| Compound | Space group | Case | Functional | Remark | Result | measured |
|---|---|---|---|---|---|---|
| tetradymite-type Bi2Te2Se | R-3m | -1.5% uniaxial strain along [1-100] | rVV10 | - | volume 33.8 Å³ per atom | - |
| Mg<sub>2</sub>Sn<sub>2</sub>PAs<sub>3</sub> | No. 38 | - | MACE-MPA-0 (machine-learned potential) | - | bulk modulus 46 GPa | - |
| NiCu<sub>6</sub>In | No. 187 | constrained to the AuCu<sub>6</sub>In lattice | DFT (PBEsol) | - | density of states within about 0.2 eV of the Fermi level 0.442 states/eV per atom | - |
| Cd<sub>2</sub>CrAl<sub>3</sub>O<sub>8</sub> | No. 166 | strained +1.12% in shear between [11-20] and [0001] | HSE06 hybrid DFT | - | mean distance to the nearest neighbour 1.963 Å; shortest distance from Cr to its first shell of neighbours 2.008 Å; longest distance from Cr to its first shell of neighbours 2.016 Å | - |
| Ti<sub>6</sub>Co<sub>5</sub>Ir | No. 71 | under uniaxial strain of +2% in the [010] direction | r2SCAN meta-GGA | - | volume 13.8 Å³ per atom | - |
| YbFCl | No. 129 | - | SCAN | - | onset of strong absorption (10 per μm) 7.782 eV; reflectance at 589 nm 8.414 %; refractive index at 589 nm 1.817; extinction coefficient at 589 nm 0.000; refractive index at 193 nm 2.103; extinction coefficient at 193 nm 0.000 | - |
| BaCaO2 | P4/mmm | - | rigid-ion Morse (force field) | - | volume 17.5 Å³ per atom | - |
| Mo<sub>2</sub>WSnS<sub>8</sub> | No. 38 | - | rVV10 | - | volume 20.1 Å³ per atom | - |
| rhombohedral BN | - | at 6 GPa | BEEF-vdW | doubtful | hole mass (harmonic mean over directions) 0.939 m_e | - |
| Hf<sub>2</sub>TiS<sub>4</sub>Se<sub>2</sub> | No. 156 | - | r2SCAN+D3(BJ) | doubtful: the gap is so narrow that the bands may be inverted | electron effective mass 0.49 electron masses | - |
| ReAu<sub>3</sub>Cu | No. 15 | constrained to the MnAu<sub>3</sub>Cu lattice | DFT (PBEsol) | - | density of states within about 0.2 eV of the Fermi level 0.870 states/eV per atom; spin polarisation near the Fermi level -3.62 %; largest spin moment on one atom 0.842 μB | - |
| Mg<sub>6</sub>CdAl | No. 123 | constrained to the Mg<sub>6</sub>InAl lattice | HSE06 hybrid DFT | - | density of states within about 0.2 eV of the Fermi level 0.353 states/eV per atom | - |
| AgBiSiSe<sub>4</sub> | No. 5 | ordered C2 structure | WC | doubtful: it includes the strain energy of another functional's geometry | energy relative to the I-4 order 16.22 meV/atom | - |
| alpha-P<sub>3</sub>N<sub>5</sub> | No. 15 | - | r2SCAN meta-GGA | - | volume 12.2 Å³ per atom | P3N5 (Imm2): volume = 9.25 Å³/atom (diffraction) |
| CsCl-type CoSi | - | -1.5% isotropic strain within the (001) plane | r2SCAN+rVV10 | - | calculated band gap 0.00 eV | - |
| RbBrCl<sub>2</sub> | No. 166 | +2% isotropic strain within the (0001) plane | DFT-LDA | doubtful | hole mass (harmonic mean over directions) 2.307 m_e | - |
| LaTeF | P4/nmm | - | HSE06 hybrid DFT | - | calculated band gap 1.10 eV | - |
| BaVS<sub>3</sub> | No. 221 | - | rev-vdW-DF2 | doubtful | magnetic moment 0.06 μB per atom | - |
| FeNi<sub>3</sub>B<sub>4</sub> | No. 25 | - | MACE-MPA-0 (machine-learned potential) | - | formation energy -0.25 eV per atom | - |
| NbW<sub>7</sub> | No. 123 | at 12 GPa | r2SCAN+SOC | - | density of states within about 0.2 eV of the Fermi level 0.336 states/eV per atom | - |
| Cs<sub>2</sub>Rb<sub>2</sub>KCuAs<sub>2</sub> | No. 166 | - | HSE06 hybrid DFT | - | volume 36.6 Å³ per atom | - |
| Mo<sub>2</sub>Ru<sub>7</sub>Co<sub>3</sub> | No. 6 | - | SevenNet-0 (machine-learned potential) | - | lowest optical phonon at the zone centre (negative if imaginary) -40.37 cm⁻¹ | - |
| Ba<sub>4</sub>Zn<sub>2</sub>PNAs<sub>2</sub> | No. 6 | -1.5% isotropic strain within the (001) plane | BLYP+D3(BJ) | - | hole mass (harmonic mean over directions) 0.273 m_e | - |
| Bi<sub>2</sub>WO<sub>6</sub> | No. 12 | -3% equibiaxial strain in (100), other strain components zero | r2SCAN meta-GGA | doubtful | electron effective mass 2.15 electron masses | - |